Calculated properties

Within PET-MAD-S 1.6 (machine-learned potential), PdAu3Sn2 in C2/m, monoclinic is found to have a compression modulus of 87 GPa. MoNiSi in F-43m, cubic was studied in DFT (PBE), where its compression modulus equals 178 GPa. In the lab, unstrained AgMg (Pm-3m) shows a bulk modulus of 66.2 GPa (single crystal, 250 K, adiabatic). Within DFT (PBE), B2 AgMg (on the lattice of AgCd) is found to have a compression modulus of 52 GPa. Within EAM (force field), PtCoFe6 in R-3m, rhombohedral is found to have a compression modulus of 213 GPa. magnesium tin nitride in R-3m, rhombohedral was studied in DFT (PBEsol), where its compression modulus equals 170 GPa. B3Al2As5 in C2, monoclinic was studied in DFT (PBE), where its compression modulus equals 97 GPa. Within EAM (force field), Co3Pd5Ni2 in P3m1, trigonal is found to have a compression modulus of 169 GPa. Within PET-OMat-S (machine-learned potential), BaZrNi10 in P6/mmm, hexagonal is found to have a compression modulus of 139 GPa.